PuNi3 (R-3m)
functional: GGA-PBEsol
V/N: 13.6 Å³ per atom
experimental value: volume = 14.64 Å³/atom (diffraction)

In5Ga3As8 (Pmm2), Pmm2 order with 54% unlike pairs
functional: GGA-PBEsol
V/N: 26.1 Å³ per atom